DFT results

* CaTeMoO$_6$ (#113): DD-r2SCANH onset of the high-absorption region (α ≥ 10/μm) 5.119 eV, reflectivity at 589 nm 12.09 %, 589 nm refractive index 2.066, extinction coefficient k at 589 nm 0.000, 193 nm refractive index 2.442, extinction coefficient k at 193 nm 0.738
* orthorhombic SiS2 (Ibam), Rh substituting for Si, 6.25% Rh: PBEsol+DMFT largest paramagnetic-state d-shell local moment at long times 0.630 μB, maximum instantaneous local moment of a d shell 1.339 μB
* Zn$_3$Hg$_3$Se$_2$S$_2$Te$_2$ (#8): DFT-HSE06 mean atomic volume 27.0 Å³/atom
* TmPd2Sn (Fm-3m): DFT-PBEsol electronic DOS in a window of about ±0.2 eV centered on the Fermi energy 2.602 states/eV per atom, average Fermi velocity 1.390 10⁵ m/s, spin polarisation near the Fermi level -82.83 %, largest local magnetic moment (spin contribution) 1.444 μB
* ordered CuAlS$_{0.5}$Te$_{1.5}$ (#5): DFT-HSE06 hole effective mass (harmonic mean over directions) 0.344 m0
* CdCu$_2$SiS$_3$Se (#8), Cl$_{S}$ defect (site 1 of 2), 1 in 12: DFT-r2SCAN lattice parameter a 7.837 Å, lattice parameter b 8.075 Å, c-axis lattice parameter 6.442 Å, average nearest-neighbor distance at the 4-coordinate dopant site 2.858 Å, lattice volume change on a per-atom basis 2.687 %
* Al$_3$Ga$_3$PSb$_5$ (#25): r2SCAN0 computed largest spacing between adjacent energy levels near the Fermi level 1.798 eV, computed highest occupied to lowest unoccupied eigenvalue gap 1.798 eV
* Cd$_6$STe$_5$ (#156), V$_{Cd}$[0] defect (site 4 of 6), 36-atom cell, from the pure elements: SevenNet-l3i5 (machine-learned potential) ΔE$_f$ 1.49 eV
* In$_3$ZnAsSe$_4$ (#1), Cd$_{In}$ defect (site 2 of 3), 1 in 12: DFT-HSE06 computed largest spacing between adjacent energy levels near the Fermi level 1.594 eV, computed highest occupied to lowest unoccupied eigenvalue gap 0.000 eV
* Ti$_5$Ge$_3$ (#193), Sc$_{Ge}$ defect, 1 in 12: MACE-MPA-0 (machine-learned potential) substitutional energy 2.97 eV
* ScSbSeTe2, Bi substituting for Se in a sheet, 1 in 4: r2SCAN+rVV10 (remark: doubtful) vacuum work function 5.23 eV
* Sc4Pd2AgIn (R-3m): DFT-PBEsol elastic stiffness constant C$_{33}$ 160.9 GPa, elastic stiffness constant C$_{44}$ 31.29 GPa, Voigt-Reuss-Hill Poisson ratio ν$_{VRH}$ 0.352, polycrystalline P-wave velocity 4.674 km/s, polycrystalline shear wave velocity 2.236 km/s, elastic Debye temperature θ$_D$ 280.9 K
* B2 CoTi (#221): r2SCAN+rVV10 electronic DOS in a window of about ±0.4 eV centered on the Fermi energy 0.631 states/eV per atom, spin polarisation near the Fermi level 64.49 %, largest local magnetic moment (spin contribution) 1.409 μB
* ordered Ga$_{0.4}$Al$_{0.6}$As$_{0.6}$Sb$_{0.4}$ (#44): DFT (LDA) (remark: doubtful: it includes the strain energy of another functional's geometry) formation energy per atom -0.29 eV per atom
* Zn$_6$Hg$_4$Cd$_2$Te$_5$Se$_7$ (#5): MACE-MPA-0 (machine-learned potential) formation energy per atom -0.46 eV per atom
* Cd$_4$NaP$_3$ (#166), (11$\bar{2}$0)-oriented surface, 10.8 Å film: sX-LDA computed bandgap 0.38 eV [experiment: Cd4NaP3 (R-3m): band gap 1.0 eV (nanostructure, diffuse reflectance)]